First-principles data

GW (G0W0 from LDA) predicts that perovskite-type RbNbO3 [Amm2] has a computed E_gap of 3.68 eV.

PBE+D3 predicts that Ca2OF2 [Cmmm] (at 1.5 GPa) has a computed E_gap of 2.96 eV.

GW (G0W0 from PBE) predicts that HfSnS4 [P-3m1] (-0.8% biaxial strain in the (0001) plane) has a computed E_gap of 1.82 eV.

DFT (PBEsol) predicts that FeCoPtNi [Pm] (-2.25% uniaxial strain along [100], other dimensions held) has a magnetic moment per atom of 1.30 Bohr magnetons per atom. Experimentally, unstrained FeCoPtNi (alloy, Fm-3m) has a saturation moment per atom of 1.452 μB (50 K, isothermal magnetization).